Computed values

crystal	symmetry	experiment	method	remark	result
InGa$_{2}$N$_{3}$	P3m1	-	HSE06@PBE	-	calculated band gap E$_{g}$ 1.51 eV
CoCu	R-3m	-	PBEsol	-	magnetic moment 0.78 μ_B/atom
Ti2Ni2GaP	R3m	-	PBE	without LO-TO splitting	ω$_{max}$(Γ) 313 cm-1
Co	Im$\bar{3}$m	Co (Fm-3m): volume = 11.13 Å³/atom (291 K, diffraction)	PET-OMat-S (machine-learned potential)	-	cell volume per atom 11.0 Å³/atom